First-principles data

r2SCAN+rVV10 run on Ag2ZrTeO6 (space group R-3) finished: bulk modulus K = 183 GPa
r2SCAN+rVV10 run on orthorhombic LaGe (lanthanum monogermanide) (space group Pnma), ISPIN = 1 finished: cell volume per atom = 26.7 Å^3/atom; vs measured: LaGe (Cmcm): volume = 26.46 Å³/atom (diffraction)
DFT (r2SCAN) run on cubic Rh4YCe (space group F-43m) finished: G-modulus = 55 GPa, Young's modulus of elasticity = 148 GPa
the RPA on the volume (on r2SCAN's orbitals) run on monoclinic MgCu2SiTeSe3 (space group Cm) finished: equilibrium volume V0 within the random phase approximation (RPA) = 23.27 Å^3/atom
r2SCAN+rVV10 run on tetragonal MnTl2GeTe4 (space group I-42m) finished: largest atomic magnetic moment = 4.37 μB, magnetic polarization J = 0.00 T, magnetic energy difference ΔE = E_other − EFM (lowest-energy other order) = -22 meV per magnetic atom
DFT (r2SCAN) run on orthorhombic PdMn2B (space group Cmcm) finished: G-modulus = 70 GPa, Young's modulus of elasticity = 179 GPa
AFQMC on cohesion (with the RPA's size correction) run on zinc aluminate spinel (space group Fd-3m) finished: E_coh (AFQMC) = 5.77 eV/atom, relative correlation contribution to the cohesive energy = 31.1 %
vdW-DF-cx run on trigonal RuNdCl (space group P-3m1) finished: mass density = 6.04 g/cm3, E_hull (compound itself excluded from the hull) = 79 meV/atom, DOS at EF = 0.75 per eV per atom
DFT (r2SCAN) run on WC-type chromium monocarbide finished: ΔHf = 0.09 eV/atom
r2SCAN+U run on orthorhombic Mn11ZnO16 (space group C222) (remark: the magnetic order is undecided) finished: largest atomic magnetic moment = 4.04 μB, magnetic polarization J = 0.19 T, magnetic energy difference ΔE = E_other − EFM (lowest-energy other order) = -44 meV per magnetic atom
the RPA on formation and cohesion (on r2SCAN's orbitals) run on cubic Laves phase Rh2La finished: RPA energy of formation ΔEf = -0.614 eV/atom
DFT (r2SCAN) run on rhombohedral PbSr4O6 (space group R-3c) finished: cell volume per atom = 16.1 Å^3/atom
DFT (r2SCAN) run on orthorhombic K2RuO4 (potassium ruthenate) (space group Pnma) finished: ΔHf = -1.48 eV/atom
DFT (r2SCAN) run on rhombohedral Sc2S3 (scandium sesquisulfide) (space group R-3c) finished: bulk modulus K = 88 GPa
r2SCAN+rVV10 run on monoclinic SnPdY2 (space group P21/m) finished: mass density = 6.70 g/cm3, E_hull (compound itself excluded from the hull) = 23 meV/atom, cohesive energy of the solid = 5.06 eV/atom, DOS at EF = 0.23 per eV per atom
r2SCAN+U run on orthorhombic FeTi2O5 (iron dititanate) (space group Cmcm) (remark: not an altermagnet) finished: transport spin polarization for the optimal current direction = 0.00 %, largest altermagnetic band splitting = 0.00 eV, average AM spin splitting = 0.000 eV
hybrid DFT (HSE06) run on tetragonal Y2La2BaO7 (space group P42/mnm) finished: cell volume per atom = 16.4 Å^3/atom
hybrid DFT (HSE06) run on triclinic VNa4O4 (space group P-1) finished: theoretical minimum direct energy gap = 2.23 eV
DFT (r2SCAN) run on tetragonal TaHf2Si2 (space group P4/mbm) finished: bulk modulus K = 176 GPa
hybrid DFT (HSE06) run on orthorhombic Ag2SrGeS4 (space group Ama2) finished: theoretical bandgap energy = 2.04 eV; vs measured: Ag2SrGeS4 (tetragonal Ag2BaGeS4 type, I-42m): band gap = 1.73 eV (powder, diffuse reflectance)
DFT (r2SCAN) run on orthorhombic FeMnB3(170) slab (space group Cmcm) finished: work function φ = 4.81 eV
DFT (r2SCAN) run on tetragonal BiCuOS (bismuth copper oxysulfide) (space group P4/nmm) finished: bulk modulus K = 95 GPa
DFT (r2SCAN) run on epsilon-FeSi (space group P213) finished: G-modulus = 134 GPa, Young's modulus of elasticity = 328 GPa; vs measured: shear modulus = 116.5 GPa (ultrasonic interferometry with synchrotron X-rays), Young's modulus = 310 GPa
hybrid DFT (HSE06) run on orthorhombic NiGeO2 (space group Pnma) finished: ΔHf = -1.25 eV/atom
DFT (r2SCAN) run on orthorhombic CoMn5 (space group Cmmm) finished: G-modulus = 63 GPa, Young's modulus of elasticity = 155 GPa
DFT (r2SCAN) run on hexagonal ZnEu2Ge3(10-13) slab (space group P63/mmc) finished: specific surface energy = 0.90 J/m2
DFT (r2SCAN) run on defect chalcopyrite cadmium thiogallate (space group I-4) finished: ΔHf = -0.85 eV/atom
hybrid DFT (HSE06) run on monoclinic RuZnLaSrO6 (space group Pc) finished: theoretical bandgap energy = 2.61 eV
r2SCAN+rVV10 run on rhombohedral Al2MgSe2S2 (space group R-3m) finished: ΔHf = -1.28 eV/atom
r2SCAN+rVV10 run on tetragonal YAsSe (space group P4/nmm) finished: total magnetic moment per atom = 0.00 μB/atom
DFT (r2SCAN) run on cubic Ir3Fe13 (space group Pm-3m) finished: bulk modulus K = 211 GPa
r2SCAN+U run on KNiSbO4 (space group Cm) finished: cell volume per atom = 14.4 Å^3/atom